DFT results

According to optB88-vdW, orthorhombic Zr<sub>3</sub>HfN<sub>4</sub> [Cmmm] has an energy of formation of -2.1 eV/atom. At the PBE level, orthorhombic NbTaAsP [Imm2] shows a density of states within about 0.2 eV of the Fermi level of 0.133 states/eV per atom. At the PET-OMAD-S (machine-learned potential) level, trigonal Zn<sub>3</sub>MgO<sub>4</sub> [P3m1] shows a volume of 12 Å³/atom. According to r²SCAN+rVV10, ilmenite-type TiNiO<sub>3</sub> (remark: not the ground state) has a net moment of 0.4 μB/atom. When it is measured, the saturation moment per atom is 0.446 μB (in a saturating field, 1.5 K, pulsed-field magnetisation). At the MACE-MPA-0 (machine-learned potential) level, Cu3Ti-type SnCu<sub>3</sub>(100) surface (6.4 Å film) shows a surface energy of 0.8 J/m2. According to PBE+D3(BJ), a nanosheet of monoclinic Sn<sub>4</sub>Se<sub>3</sub>S<sub>5</sub> [Cm] (1 layer) has an energy of formation of -0.4 eV/atom. According to HSE06, W on the Mo site in wolframite-type MoMnO<sub>4</sub> (1 in 4) has a calculated gap between filled and empty levels of 1.644 eV, a net spin moment of the cell of 0.000 μB and a largest spin moment on one atom of 4.430 μB. At the HSE06@PBE level, a sheet of Ga2TeSe [P-3m1] (3 layers) shows a calculated smallest direct gap of 1.468 eV. Measurements on GaTe0.5Se0.5 (alloy, monoclinic, C2/m) find a band gap of 1.8 eV (nanostructure, photoluminescence). At the Stillinger-Weber (force field) level, trigonal Zn<sub>2</sub>HgCdS<sub>4</sub> [P3m1] shows a volume of 22 Å³/atom. According to PBEsol0, N on the C site (site 6 of 6) in trigonal GeSi<sub>5</sub>C<sub>6</sub> [P3m1] (1 in 24) (remark: doubtful) has a net spin moment of the cell of 0.500 μB and a largest spin moment on one atom of 0.007 μB. At the r2SCAN level, Mn on the Hf site (site 2 of 2) in monoclinic TiHf<sub>4</sub>C<sub>5</sub> [C2/m] (1 in 12) (remark: doubtful) shows a density of states within about 0.4 eV of the Fermi level of 0.134 states/eV per atom, a net spin moment of the cell of 2.731 μB and a largest spin moment on one atom of 2.806 μB. At the MACE-MPA-0 (machine-learned potential) level, a neutral vacancy on the Ti sublattice in monoclinic Ti<sub>2</sub>SiGe [P2/m] (24-atom cell, from the pure elements) shows a defect formation energy of 1.4 eV. According to LDA, tetragonal BiGa(001) surface [P4/nmm] (18.8 Å film) (remark: doubtful: it includes the strain energy of another functional's geometry) has a surface energy of 0.4 J/m2. According to r2SCAN, cubic TiZrSrBaO<sub>6</sub> [F-43m] has a mean electron mass of 0.65 m_e. At the LAK level, a nanosheet of MoWTe<sub>3</sub>S (remark: doubtful) shows an electron affinity of 3.9 eV. At the PBEsol level, MgCd3Zn2S6 [C2] shows a static permittivity of 9.